KVCl3 [P-1], transition: Néel / r2SCAN+rVV10 fit to orders / paramagnetic Curie temperature θ_p by total-energy mapping of magnetic orders -769 K
monoclinic Fe2CuNaS4 [Pc], transition: Curie / r2SCAN fit to orders / paramagnetic Curie temperature θ_p by total-energy mapping of magnetic orders -2322 K / width of the magnon spectrum from mapping the energies of magnetic orders onto a spin model 203 meV
orthorhombic FeKO2 [P212121], transition: Néel / r2SCAN+U fit to orders / paramagnetic Curie temperature θ_p by total-energy mapping of magnetic orders -1394 K / width of the magnon spectrum from mapping the energies of magnetic orders onto a spin model 135 meV / magnon velocity from energy mapping 42.5 km/s
trigonal Ru2SrO6 [P-31m], transition: Néel / r2SCAN fit to orders / paramagnetic Curie temperature θ_p by total-energy mapping of magnetic orders -1116 K / width of the magnon spectrum from mapping the energies of magnetic orders onto a spin model 158 meV / magnon velocity from energy mapping 53.4 km/s
TlFeF4 [C2/c], transition: Néel / r2SCAN+U fit to orders / paramagnetic Curie temperature θ_p by total-energy mapping of magnetic orders -307 K / width of the magnon spectrum from mapping the energies of magnetic orders onto a spin model 31 meV / magnon velocity from energy mapping 12.4 km/s
CoMn2WO6 [R3], transition: Néel / r2SCAN+U fit to orders / paramagnetic Curie temperature θ_p by total-energy mapping of magnetic orders -151 K
orthorhombic V2MgO3 [Immm], transition: Néel / r2SCAN+U fit to orders / paramagnetic Curie temperature θ_p by total-energy mapping of magnetic orders -1611 K
Ruddlesden-Popper Mn2K3F7, transition: Néel / r2SCAN+U fit to orders / paramagnetic Curie temperature θ_p by total-energy mapping of magnetic orders -113 K / width of the magnon spectrum from mapping the energies of magnetic orders onto a spin model 11 meV / magnon velocity from energy mapping 4.5 km/s
orthorhombic Fe2CsF7 [Pmc21], transition: Néel / r2SCAN+U fit to orders / paramagnetic Curie temperature θ_p by total-energy mapping of magnetic orders -503 K / width of the magnon spectrum from mapping the energies of magnetic orders onto a spin model 49 meV / magnon velocity from energy mapping 18.0 km/s
orthorhombic CrFe2CuS5 [Pnma], transition: Néel / r2SCAN fit to orders / paramagnetic Curie temperature θ_p by total-energy mapping of magnetic orders -1689 K
monoclinic Mn4AsCl5 [C2/m] / r2SCAN+U+rVV10 fit to orders / paramagnetic Curie temperature θ_p by total-energy mapping of magnetic orders -391 K
Li3FeSe2I2 [P-4m2], transition: Néel / r2SCAN+rVV10 fit to orders / paramagnetic Curie temperature θ_p by total-energy mapping of magnetic orders -1846 K / width of the magnon spectrum from mapping the energies of magnetic orders onto a spin model 148 meV / magnon velocity from energy mapping 56.3 km/s
WOCl3 [C2], transition: Néel / r2SCAN+U+rVV10 fit to orders / paramagnetic Curie temperature θ_p by total-energy mapping of magnetic orders -6 K
Li4CaZnFe4O10 [P1], transition: Curie / r2SCAN fit to orders / paramagnetic Curie temperature θ_p by total-energy mapping of magnetic orders -1141 K / width of the magnon spectrum from mapping the energies of magnetic orders onto a spin model 153 meV
monoclinic FeMnF6 [C2/c], transition: Néel / r2SCAN+U fit to orders / paramagnetic Curie temperature θ_p by total-energy mapping of magnetic orders -182 K
orthorhombic CrGaCdF5 [Pmmm], transition: Néel / r2SCAN+U fit to orders / paramagnetic Curie temperature θ_p by total-energy mapping of magnetic orders -131 K / width of the magnon spectrum from mapping the energies of magnetic orders onto a spin model 14 meV / magnon velocity from energy mapping 8.7 km/s
layered CrLiO2 [R-3m], transition: Néel / r2SCAN fit to orders / paramagnetic Curie temperature θ_p by total-energy mapping of magnetic orders -406 K; vs measured: Curie-Weiss temperature -620 K (from the magnetic susceptibility)
tetragonal ZnMnBaP2 [P42/mmc], transition: Néel / r2SCAN fit to orders / paramagnetic Curie temperature θ_p by total-energy mapping of magnetic orders -1216 K / width of the magnon spectrum from mapping the energies of magnetic orders onto a spin model 120 meV / magnon velocity from energy mapping 47.4 km/s
Fe2O(PO4) [C2/c], transition: Néel / r2SCAN+U fit to orders / paramagnetic Curie temperature θ_p by total-energy mapping of magnetic orders 120 K
LiMnAs [P4/nmm], transition: Néel / r2SCAN+rVV10 fit to orders / paramagnetic Curie temperature θ_p by total-energy mapping of magnetic orders -2411 K / width of the magnon spectrum from mapping the energies of magnetic orders onto a spin model 149 meV / magnon velocity from energy mapping 39.8 km/s
rhombohedral V3Ra2Cs2F12 [R-3], transition: Curie / r2SCAN+U fit to orders / paramagnetic Curie temperature θ_p by total-energy mapping of magnetic orders -587 K
cubic MnRbBr3 [Pm-3m], transition: Néel / r2SCAN fit to orders / paramagnetic Curie temperature θ_p by total-energy mapping of magnetic orders -285 K / width of the magnon spectrum from mapping the energies of magnetic orders onto a spin model 22 meV / magnon velocity from energy mapping 9.9 km/s
rhombohedral ScFeF6 [R-3], transition: Néel / r2SCAN+U fit to orders / paramagnetic Curie temperature θ_p by total-energy mapping of magnetic orders -9 K / width of the magnon spectrum from mapping the energies of magnetic orders onto a spin model 1 meV / magnon velocity from energy mapping 0.6 km/s
monoclinic CrCo2LiO4 [P2/m], transition: Curie / r2SCAN+U fit to orders / paramagnetic Curie temperature θ_p by total-energy mapping of magnetic orders 204 K / width of the magnon spectrum from mapping the energies of magnetic orders onto a spin model 78 meV / spin stiffness D (fit to magnetic orderings) 78 meV Å²